Computed values

## CdSe [Fm-3m]
PBEsol results
volume: 22.4 Å³/atom
experiment: CdSe (P63mc): volume = 28.05 Å³/atom (diffraction)

## antiperovskite BiCa3N [Pm-3m]
SevenNet-l3i5 (machine-learned potential) results
volume: 23.8 Å³/atom
experiment: volume = 23.36 Å³/atom (diffraction)

## GaInN2 [Pmc2_1]
GFN1-xTB (tight binding) results
volume: 14.9 Å³/atom

## In7P4As3 [Cm]
GFN1-xTB (tight binding) results
volume: 27.2 Å³/atom

## Ti7Hf2 [Amm2], +3% strain applied along the [100] axis
PET-OMat-S (machine-learned potential) results
volume: 18.7 Å³/atom

## Ta2O5 [Pmmn], -1.5% strain applied along the [010] axis
r²SCAN results
volume: 13.7 Å³/atom
experiment: unstrained Ta2O5 (Pmmm): volume = 12.73 Å³/atom (diffraction)

## Au2Sr [P6/mmm]
PET-OMAD-S (machine-learned potential) results
volume: 24.5 Å³/atom
experiment: Au2Sr (Imma): volume = 24.15 Å³/atom (diffraction)

## Zn3V [Pm-3m]
PBEsol results
volume: 13.3 Å³/atom
experiment: volume = 14.24 Å³/atom (diffraction)